Calculated properties

crystal, symmetry, case, functional, result, experimental value
Chevrel-phase Mo₆LiSe₈, -, [11̄00] axis strained uniaxially by +1%, PBEsol, unit-cell parameter c 11.30 Å; crystallographic density Dx 6.814 g/cm³; average nearest-neighbor distance 2.522 Å; mean lateral strain ε_lat -0.358 %, -
CuSmBiO₄, I4mm, [100] axis strained uniaxially by +0.8%, PBE, unit-cell parameter c 12.63 Å; crystallographic density Dx 8.241 g/cm³; average nearest-neighbor distance 2.165 Å; min. Cu–1NN distance 1.963 Å; distance from copper to the furthest atom in its first coordination sphere 1.987 Å; mean lateral strain ε_lat -0.303 %, -
CuAl₂, I4/mmm, [100] axis strained uniaxially by -2%, PBEsol, unit-cell parameter c 11.27 Å; crystallographic density Dx 4.597 g/cm³; average nearest-neighbor distance 2.605 Å; min. Al–1NN distance 2.605 Å; distance from aluminum to the furthest atom in its first coordination sphere 2.905 Å; mean lateral strain ε_lat 0.561 %, "unstrained CuAl2 (θ, I4/mcm): density 4.36 g/cm³; unstrained CuAl2 (θ′ (tetragonal, metastable), I4/mmm): c = 5.8 Å"
BiSbSe₂Te, R3m, [11̄00] axis strained uniaxially by -2%, PBE+D3(BJ), unit-cell parameter c 29.04 Å; crystallographic density Dx 7.155 g/cm³; average nearest-neighbor distance 2.925 Å; min. Sb–1NN distance 2.810 Å; distance from antimony to the furthest atom in its first coordination sphere 2.975 Å; mean lateral strain ε_lat 0.665 %, "unstrained BiSbSe2Te (R3m): a = 4.16, c = 29.41 Å (powder XRD of crushed crystals)"